Computed values

r²SCAN+rVV10 predicts that ZrTmKSe4 (Pnma, no. 62) has a volume of 26.4 Å³/atom.
r2SCAN meta-GGA predicts that ThRu3 (P63/mmc) has a volume of 17.1 Å³/atom.
r²SCAN+rVV10 predicts that Y3CTe (Pm-3m, no. 221) has a volume of 23.0 Å³/atom.
GGA-PBEsol gives Pd13Mg3Si2 (P4/mmm, no. 123) a volume of 15.0 Å³/atom.
r2SCAN meta-GGA gives Ni16LiSi24Te8 (R-3m, no. 166) a volume of 16.2 Å³/atom.
HSE06+D3 gives CdMgGe2N4 (Pc, no. 7) a volume of 12.1 Å³/atom.
r2SCAN meta-GGA predicts that Ti5ScN4 (C2/m, no. 12) has a volume of 11.8 Å³/atom.
r2SCAN meta-GGA gives TiRu4Ga5 (P-3m1) a volume of 15.6 Å³/atom.
r²SCAN+rVV10 predicts that NiMgLi2As2 (I-42d, no. 122) has a volume of 17.2 Å³/atom.
HSE06 hybrid DFT predicts that WTa3RuIn3Bi8O28 (P1, no. 1) has a volume of 14.3 Å³/atom.
r2SCAN meta-GGA predicts that Al9Ir2La (P6/mmm, no. 191) has a volume of 18.8 Å³/atom.
r2SCAN meta-GGA predicts that Pt2Ge (I4/mmm, no. 139) has a volume of 16.8 Å³/atom.
r²SCAN+U predicts that Ni3Rh2O6 (C2/m) has a volume of 10.3 Å³/atom.
r2SCAN meta-GGA gives Ag5IF4 (C2/m, no. 12) a volume of 16.6 Å³/atom.
HSE06 hybrid DFT gives MgLi4O3 (Imm2, no. 44) a volume of 9.4 Å³/atom.
GGA-PBEsol predicts that Ta5La4BaTlRb2O21 (C2/m, no. 12) has a volume of 16.7 Å³/atom.
GGA-PBEsol predicts that MgNb2O4 (Pbcn) has a volume of 11.1 Å³/atom.
r²SCAN+rVV10 predicts that AgNa7Si8O8N8 (P1, no. 1) has a volume of 11.5 Å³/atom.
HSE06+D3 gives InNaS2 (R-3m, no. 166) a volume of 19.8 Å³/atom. When InNaS2 (R-3m) is measured, the volume is 20.76 Å³/atom (diffraction).
r2SCAN meta-GGA gives Zr3Cu3GeSi2 (Fmmm) a volume of 15.8 Å³/atom.
HSEsol predicts that Cu4SrBaO4 (I-4m2, no. 119) has a volume of 15.2 Å³/atom.
r²SCAN+rVV10 gives NbRaO3 (P63/mmc, no. 194) a volume of 14.5 Å³/atom.
r2SCAN meta-GGA predicts that RuAl3O6 (P2, no. 3) has a volume of 9.0 Å³/atom.
r²SCAN+rVV10 gives BiCa2Cs2Sb (Pmma, no. 51) a volume of 43.5 Å³/atom.
GGA-PBEsol predicts that Ti5Te8 (R3, no. 146) has a volume of 24.3 Å³/atom.
r2SCAN meta-GGA predicts that LiLuO2 (I41/amd) has a volume of 11.8 Å³/atom.
r²SCANh gives Ta14UPtAg16O48 (R-3, no. 148) a volume of 12.1 Å³/atom.
r2SCAN meta-GGA gives Pb2Si15O32 (P1, no. 1) a volume of 15.6 Å³/atom.
r2SCAN meta-GGA gives ThCo3 (P21/m) a volume of 16.1 Å³/atom.
r2SCAN meta-GGA predicts that PdPtCdPb (Cmcm) has a volume of 19.2 Å³/atom.
r2SCAN meta-GGA gives Nb14Sc2Ba5O23F2 (I4/mmm, no. 139) a volume of 13.8 Å³/atom.
r²SCAN+rVV10 gives YLiS2 (R-3m, no. 166) a volume of 20.1 Å³/atom.